DFT results

| crystal | symmetry | case | theory | result | measured |
|---|---|---|---|---|---|
| MoGeSi | Imm2 | on the lattice of TiGeSi | HISS | electronic DOS in a window of about ±0.2 eV centered on the Fermi energy 0.232 states/eV per atom; mean Fermi speed 4.352 10⁵ m/s | - |
| tetragonal BiOCl | P4/nmm | - | HSE06+D3 | volume 18.8 Å³/atom | volume = 18.52 Å³/atom (diffraction) |
| intermetallic Hf3Fe2Ni | P4/mmm | - | AM05 | electronic DOS in a window of about ±0.4 eV centered on the Fermi energy 0.791 states/eV per atom | - |
| magnesium mercury sulfide Mg3HgS4 | Cmmm | under +3.6% shear between [100] and [010] | HISS | calculated minimum direct band gap 1.578 eV; energy relative to the unstrained structure 3.650 meV atom⁻¹; shear component of the stress tensor 1.763 GPa | - |